r²SCAN gives VIr2Zn [P4/mmm] (+2% biaxial strain in the (001) plane, other dimensions held) a lowest optical-branch frequency at the BZ center (negative for an imaginary mode) of 75.26 cm-1.
LAK predicts that SnSe2 [Pbcn] has an average volume per atom of 28 Å^3/atom. Experimentally, SnSe2 (P-3m1) has a volume of 25.74 Å³/atom (diffraction).
HSE gives Be2MgSeS2 [Cc] (under uniaxial strain of -1.2% in the [001] direction) an average volume per atom of 18 Å^3/atom.
optB88-vdW gives GaInSSe [R3m] (remark: doubtful: it includes the strain energy of another functional's geometry) a formation energy of -0.6 eV/atom.
DFT-LDA gives Sc2CuLiTe4 [I-42m] an orientationally averaged effective hole mass (harmonic average) of 1.111 m_e, a Voigt–Reuss–Hill shear modulus of 6.15 GPa, an E_VRH of 17.52 GPa, a stiffness matrix element C11 of 44.22 GPa and a stiffness matrix element C12 of 36.82 GPa.
GGA-PBEsol gives Al4Ga2Ba [Cmmm] an average volume per atom of 21 Å^3/atom.
r²SCAN gives SnTiS4 [I-4] (remark: doubtful: two programs disagree under PBEsol) a basal-plane (⊥ c) lattice thermal conductivity at T = 300 K of 1.587 W m-1 K-1.
GGA-PBEsol predicts that As2CuO4 [P4/ncc] (remark: not the ground state) has an average volume per atom of 13 Å^3/atom. When As2CuO4 (P42/mbc) is measured, the volume is 14.69 Å³/atom (diffraction).
HSE gives YLu3O6 [P3m1] (keeping the La3YO6 lattice) a calculated direct gap Eg,dir of 4.450 eV.
r²SCAN predicts that TiCu4Te4 [I-42m] (under uniaxial strain of -0.75% in the [110] direction) has a static k value of 13.
GGA-PBEsol predicts that PbMg3SSe3 [Pmm2] has a static k value of 9.
LMBJ predicts that CsBeP [P63/mmc] has an effective mass of electrons of 0.39 m_e.
HSE predicts that RhIrLa [Imma] has a lowest optical-branch frequency at the BZ center (negative for an imaginary mode) of 50.10 cm-1.
r²SCAN gives ZnCN2 [I-42d] a calculated direct gap Eg,dir of 4.257 eV.
DFT-LDA predicts that Al4P3As [P-4m2] (remark: doubtful: it includes the strain energy of another functional's geometry) has a formation energy of -0.6 eV/atom.
GGA-PBEsol gives Si2Se3S [C2] an average volume per atom of 25 Å^3/atom.
GGA-PBEsol gives AuCs2I [R-3m] a calculated direct gap Eg,dir of 3.019 eV.
WC predicts that ZrSc4N4 [I4/m] (remark: doubtful: it includes the strain energy of another functional's geometry) has a formation energy of -1.9 eV/atom.
r²SCAN+D4 predicts that Sr7CaAs4 [C2/m] has a calculated Eg of 0.0 eV.
LDA+SOC gives In2Ir2YMg [P-3m1] a D(E) averaged from about 0.2 eV below to about 0.2 eV above EF of 0.424 states/eV per atom.
r²SCAN predicts that AlInPt2Mg4 [P-6m2] has a formation energy of -0.7 eV/atom.
DFT-LDA predicts that PdNiCuSi [I-4m2] has a formation energy of -0.4 eV/atom.
GGA-PBEsol predicts that Ga2Zr [Cmcm] has a D(E) averaged from about 0.2 eV below to about 0.2 eV above EF of 0.605 states/eV per atom.
HSE predicts that KLiSO4 [I-4] has a calculated Eg of 7.1 eV.
DFT-LDA gives Ga3Al2InN6 [P1] a mixing energy relative to InGa5N6 and InAl5N6 in the P31m structure of -0.381 meV per atom.
HISS predicts that VNbP [P-62m] has a calculated Eg of 0.0 eV.
HSE gives B2 RuAl [Pm-3m] (-4.5% uniaxial strain along [111]) (remark: without LO-TO splitting) a highest phonon wavenumber at q = 0 (without LO–TO splitting) of 392 cm-1.
PET-OMat-S (machine-learned potential) predicts that Cd7S4Se3 [R3m] (remark: without LO-TO splitting) has a highest phonon wavenumber at q = 0 (without LO–TO splitting) of 276 cm-1.
HISS predicts that Fe2Si [P-3m1] (-0.5% biaxial strain in the (0001) plane) (remark: doubtful) has an E_strain of 0.630 meV per atom and a half-trace of the in-plane stress tensor (compression negative) of -1.672 GPa.
PET-OMAD-S (machine-learned potential) predicts that Zn5CdS3Te3 [P3m1] has an incompressibility of 55 GPa.
HSE predicts that TiNa2Cs2Te4 [C222] has a calculated Eg of 2.3 eV.
r²SCAN gives Cd2Sn2SSe3 [R3m] (keeping the Sn2Ge2SSe3 lattice) a mean nearest-neighbour distance of 2.781 Å and an average Cd-site bond length (6 nearest neighbors) of 2.879 Å.